Computed values

Ge3SnO8 (space group Immm) by rigid-ion Morse (force field) → volume 10.0 Å³ per atom
ordered Ga0.5Al0.5 (space group R-3m) by MACE-MPA-0 (machine-learned potential) → volume 17.3 Å³ per atom
GaVO4 (space group Cmmm) by DFT (PBEsol) → volume 9.8 Å³ per atom
ordered Ge0.5Si0.5O2 (space group Imm2), pressure: 2.5 GPa by rigid-ion Morse (force field) → volume 18.6 Å³ per atom
Ca2LaNbO6 (space group Pmm2) by MACE-MPA-0 (machine-learned potential) → volume 17.6 Å³ per atom
Sn2Pb3Si3 (space group Pm) by DFT (PBE) → volume 31.8 Å³ per atom
Ir2Sn (space group P63/mmc), pressure: 10 GPa by PET-OMat-S (machine-learned potential) → volume 16.0 Å³ per atom
TaGe (space group F-43m) by DFT (PBEsol) → volume 24.1 Å³ per atom
Sn (space group Pm-3m), started as R-3m by GFN1-xTB (tight binding) → volume 24.4 Å³ per atom [experiment: Sn (I41/amd): volume = 27.06 Å³/atom (298 K, diffraction)]
ordered Sn0.25Si0.75O2 (space group P3m1) by rigid-ion Morse (force field) → volume 19.6 Å³ per atom
CaCu2Si2 (space group I4/mmm), pressure: 2 GPa by DFT (PBEsol) → volume 15.6 Å³ per atom [experiment: CaCu2Si2 (I4/mmm) at ambient pressure: volume = 16.32 Å³/atom (diffraction)]
HfSnS4 (space group P-3m1), biaxially strained by -1.2% in the (0001) plane by DFT-LDA → volume 20.8 Å³ per atom
NiFe (space group P-6m2) by MACE-MPA-0 (machine-learned potential) → volume 11.4 Å³ per atom [experiment: NiFe (P4/mmm): volume = 11.49 Å³/atom (diffraction)]
RbOs2O6 beta-pyrochlore by DFT (PBEsol) → volume 14.2 Å³ per atom [experiment: volume = 14.37 Å³/atom (300 K, diffraction)]
ordered Hf0.2Ti0.8N (space group R-3m), uniaxially strained by +1.5% along [11-20] by DFT (PBE) → volume 10.1 Å³ per atom
ZrSi3Ge4 (space group P3m1) by PET-MAD-S 1.6 (machine-learned potential) → volume 23.1 Å³ per atom
MgS (space group P63mc) by PET-OMat-S (machine-learned potential) → volume 23.1 Å³ per atom [experiment: MgS (Fm-3m): volume = 17.61 Å³/atom (diffraction)]
fluorite-type Al2Cu (space group Fm-3m), -1% biaxial strain in the (001) plane by r2SCAN meta-GGA → volume 15.5 Å³ per atom [experiment: unstrained Al2Cu (I4/mcm): volume = 14.96 Å³/atom (diffraction)]
Sn2GeSiO8 (space group Pmmm) by PET-OMAD-S (machine-learned potential) → volume 10.5 Å³ per atom
Sn2CSi5 (space group Cmm2), uniaxially strained by -0.75% along [010] by PET-OMat-S (machine-learned potential) → volume 20.7 Å³ per atom
Nd2SbO2 (space group I4/mmm), biaxially strained by -1% in the (110) plane by PET-OMat-S (machine-learned potential) → volume 21.8 Å³ per atom
W2Mo2Se3Te5 (space group P3m1) by rev-vdW-DF2 → volume 23.5 Å³ per atom
ordered Ge0.75Si0.25 (space group R-3m), biaxially strained by +3% in the (0001) plane by DFT (PBEsol) → volume 23.1 Å³ per atom
monoclinic InSe by PBE+D3(BJ) → volume 25.9 Å³ per atom
rock salt SnSe by SCAN → volume 27.0 Å³ per atom [experiment: volume = 27.27 Å³/atom (diffraction)]
Bi2O2Se (space group I4/mmm), uniaxially strained by +1.5% along [001] by PBE+D3(BJ) → volume 19.0 Å³ per atom [experiment: unstrained Bi2O2Se (I4/mmm): volume = 18.49 Å³/atom (diffraction)]
NbVZn6 (space group P4/mmm), biaxially strained by -1.5% in the (001) plane by DFT (PBE) → volume 14.4 Å³ per atom
half-Heusler YPdBi by DFT-LDA → volume 23.5 Å³ per atom
ordered SrBr0.5I1.5 (space group P3m1) by PBE+D3(BJ) → volume 42.4 Å³ per atom
Fe (space group Fm-3m) by DFT-LDA (remark: doubtful) → volume 9.6 Å³ per atom [experiment: Fe (Im-3m): volume = 11.64 Å³/atom (10 K, diffraction)]
hexagonal close-packed Li by WC → volume 20.3 Å³ per atom [experiment: volume = 21.34 Å³/atom (78 K, diffraction)]
NaAgBr2 (space group P3m1) by r2SCAN meta-GGA → volume 25.1 Å³ per atom